Formula; Space group; System; experiment; Functional; Remark; Computed band gap [eV]
strontium zinc fluoride SrZn2F6; C2/m, no. 12; (010) slab, 8.0 Å film; -; HISS; -; 7.8
intermetallic Cs3K2AuBi2; C2/m, no. 12; -; -; PBEsol; -; 0.6
Au3InSb2; I4/mmm; -; -; HSE06; -; 0.0
intermetallic Ta2Co3Al3; P-4m2, no. 115; -; -; PBEsol+DMFT; -; 0.0
GeSi3; I-42d; -; -; LAK; -; 1.1
Cs2AgAuCl2Br4; I4/mmm, no. 139; -; -; HSE06; -; 1.6
tantalum titanium silicide Ta3TiSi4; Cmc2_1, no. 36; -; -; PBEsol; -; 0.0
CdHg2Zn2Se5; Imm2; (010) surface, 4.2 Å film; -; PBEsol; -; 1.4
diindium trisulfide; Fddd, no. 70; (010) slab, 5.4 Å film; bulk In2S3 (β, I41/amd): band gap = 2.0 eV (direct); HISS; -; 3.7
Ba2SrCa; R3m; (11-20) surface, 4.2 Å film; -; HSE06; -; 0.0
intermetallic BaZn3Ga; I4mm, no. 107; (100) slab, 4.5 Å film; -; r2SCAN; -; 0.0
barium holmium palladium oxide BaHo2PdO5; P4/mbm, no. 127; -; -; PBEsol; doubtful; 0.5
Nb4InB2P; P-6m2; (11-20) surface, 4.9 Å film; -; HSE06; -; 0.0
Ru5Ir4; I4/mmm; (100) surface, 4.0 Å film; -; HSE06; -; 0.0
titanium iridium germanide TiIrGe; Pnma, no. 62; -; band gap = 0 eV (a metal, no gap); HSE12; -; 0.0
intermetallic Zr5RuFe4; P4/mmm, no. 123; (110) slab, 8.9 Å film; -; HSE06; -; 0.0
intermetallic Ir2Pt; Cmcm, no. 63; -; -; vdW-DF; -; 0.0
NiAs-type magnesium telluride; -; (11-20) slab, 6.3 Å film; bulk MgTe (zincblende, F-43m): band gap = 3.4 eV (direct, low temperature); HSE06; -; 1.7
trinickel boride; Cmcm, no. 63; -; Ni3B (Pnma): band gap = 0 eV (a metal, no gap); HSEsol; -; 0.0
ordered In0.6Ga0.4P; I-4m2, no. 119; -; -; HSE06; -; 1.7
BaAgAuSnSe4; C2; -; -; HSE06; -; 1.3
intermetallic ZrAgAl; Cmcm, no. 63; (110) slab, 9.1 Å film; -; WC; -; 0.0
CdInSbSe; -; (11-20) thin film, about 9 Å thick (on the ordered crystal's own axes), with Bi for the outermost Sb; -; mTASK; -; 2.1
CoPtGe4; R-3m; (11-20) surface, 8.1 Å film; -; r2SCAN; -; 0.0